BaHg5 (space group #191) / r2SCAN / V/N: 28.4 Å³/atom
BeHfO3 (space group R-3c), temperature: 300 / Boltzmann equation in r2SCAN / κ_l,avg (300 K, phonon BTE, r2SCAN): 18.70 W m⁻¹ K⁻¹ / 300 K lattice thermal conductivity (LTC) in the lowest-κ direction from r2SCAN Boltzmann transport calculations: 18.45 W m⁻¹ K⁻¹ / κ_L,max/κ_L,min at 300 K (r2SCAN, BTE): 1.04 / average phonon linewidth-to-frequency ratio at 300 K from the Boltzmann transport equation with r2SCAN: 1.16 % / off-diagonal fraction κ_OD/κ_L at 300 K (BTE, r2SCAN): 1.53 %
gold oxychloride (space group #148) / HSE06+D3 / V/N: 18.8 Å³/atom [experimental value: volume 18.98 Å³/atom (diffraction)]
RbCu2SiS2F3 (space group #81) / HSE06 / theoretical bandgap: 2.03 eV
Mg6TiO8 (space group Fm-3m), (100) surface / r2SCAN / surface energy: 1.06 J/m²
magnesium germanium phosphide (space group #115) / r2SCAN / theoretical direct band gap: 0.59 eV [experimental value: MgGeP2 (sphalerite, F-43m): band gap 2.0 eV]
Ge4MoO11(100) slab (space group #2) / PBEsol / E_vac − E_VBM: 7.69 eV
ordered ScGa0.5Al0.5(311) slab (space group #225) / r2SCAN+rVV10 / vacuum work function: 3.39 eV